Computed values

We ran DFT-LDA on Tl2SeSO5 (P1) and found that its volume is 17.4 Å³ per atom.

When NaYRuH6 (F-43m, #216) ((111) plane strained biaxially by -2.4%) is calculated with DFT (PBEsol), the volume is 9.0 Å³ per atom.

When In4TeSeS2 (Cm, #8) is calculated with rVV10, the volume is 31.2 Å³ per atom.

When Sr4Ga2Al (R-3m, #166) is calculated with BEEF-vdW, the volume is 34.6 Å³ per atom.

When Tl3SbS3 (R3m, #160) is calculated with MS0, the volume is 29.5 Å³ per atom.

We ran DFT (PBEsol) on MoRuNi2 (I-4m2, #119) and found that its volume is 12.3 Å³ per atom.

When Sb4GaPAs4 (R3m, #160) is calculated with BEEF-vdW (remark: doubtful: it relaxed to a cell whose proportions differ from the given one's by over 8%), the volume is 34.6 Å³ per atom.

When Ba2AgAuO4 (C2/m) is calculated with AM05, the volume is 17.7 Å³ per atom.

We ran r2SCAN meta-GGA on Mo3Cr (Immm, #71) ((001) plane strained biaxially by +1%) and found that its volume is 14.8 Å³ per atom.

When La2CoSn (R3m, #160) is calculated with HSE06 hybrid DFT, the volume is 27.1 Å³ per atom.

We ran rev-vdW-DF2 on Bi2Si2O7 (C2/m, #12) (at 12 gigapascals) and found that its volume is 12.0 Å³ per atom.

We ran PET-OMat-S (machine-learned potential) on Sr2Se3 (I41md, #109) and found that its volume is 28.9 Å³ per atom.

Measurements on NbSe2 (R3m) find a volume of 21.62 Å³/atom (diffraction). When 3R-NbSe2 (R3m) is calculated with GFN1-xTB (tight binding) (remark: doubtful: it relaxed to a cell whose proportions differ from the given one's by over 8%), the volume is 17.7 Å³ per atom.

When unstrained WS2 (P63/mmc) is measured, the volume is 17.68 Å³/atom (diffraction). We ran vdW-DF3-opt2 on tungstenite (WS2) (P63/mmc, #194) ((0001) plane strained biaxially by -0.75%) and found that its volume is 17.7 Å³ per atom.

When YZr2N3 (I4/mmm, #139) is calculated with AM05, the volume is 12.5 Å³ per atom.

When Zn3In2O6 (R3m, #160) ((0001) plane strained biaxially by -1.5%) is calculated with r2SCAN0, the volume is 12.3 Å³ per atom.

We ran r2SCAN meta-GGA on Cs3CuF6 (P-1, #2) (at 2 gigapascals) and found that its volume is 19.4 Å³ per atom.

In the lab, unstrained SrZrSi2O7 (P21/c) shows a volume of 13.28 Å³/atom (295 K, diffraction). When SrZrSi2O7 (C2, #5) ((001) plane strained biaxially by +2%) is calculated with rigid-ion Morse (force field), the volume is 13.3 Å³ per atom.

We ran GFN1-xTB (tight binding) on Sn3Si7 (I-4m2, #119) and found that its volume is 24.9 Å³ per atom.

Experiment gives unstrained CaSi (Cmcm) a volume of 24.22 Å³/atom (diffraction). When CrB-type CaSi (Cmcm, #63) (-1% [100] uniaxial strain) is calculated with r2SCAN meta-GGA, the volume is 23.6 Å³ per atom.

When Ag2Pd3Sn2 (R3m, #160) is calculated with WC, the volume is 18.1 Å³ per atom.

When BeSe (P42/mnm, #136) is calculated with PET-MAD-S 1.6 (machine-learned potential), the volume is 18.0 Å³ per atom.

We ran r2SCAN meta-GGA on Ru2Ag (P-6m2, #187) and found that its volume is 14.8 Å³ per atom.

Measurements on unstrained Ti6O (P-31m) find a volume of 15.43 Å³/atom (diffraction). When Ti6O (P-31m, #162) ((11-20) plane strained biaxially by +2%) is calculated with GFN1-xTB (tight binding), the volume is 16.1 Å³ per atom.

We ran OFR2 on Mg2Pd2Al (C2/m) and found that its volume is 17.1 Å³ per atom.

When SiC (R3m) is measured, the volume is 10.35 Å³/atom (diffraction). We ran r2SCAN meta-GGA on 4H-SiC (P63mc) and found that its volume is 10.3 Å³ per atom.

We ran r2SCAN meta-GGA on Ag2HgGeSe4 (I-42m, #121) and found that its volume is 26.6 Å³ per atom.

We ran r2SCAN meta-GGA on CsLi2Cl3 (Immm, #71) and found that its volume is 24.3 Å³ per atom.

Measurements on IrSi (Pnma) find a volume of 13.99 Å³/atom (diffraction). We ran r2SCAN meta-GGA on MnP-type IrSi (Pnma, #62) and found that its volume is 14.2 Å³ per atom.

We ran r2SCAN meta-GGA on RhPtNiAl3 (P3m1, #156) ((0001) plane strained biaxially by -4.5%) and found that its volume is 12.6 Å³ per atom.

We ran r2SCAN meta-GGA on RuSi (Pnma) and found that its volume is 13.4 Å³ per atom.

We ran r2SCAN meta-GGA on Cu2MgSiSe2Te2 (C2, #5) and found that its volume is 24.7 Å³ per atom.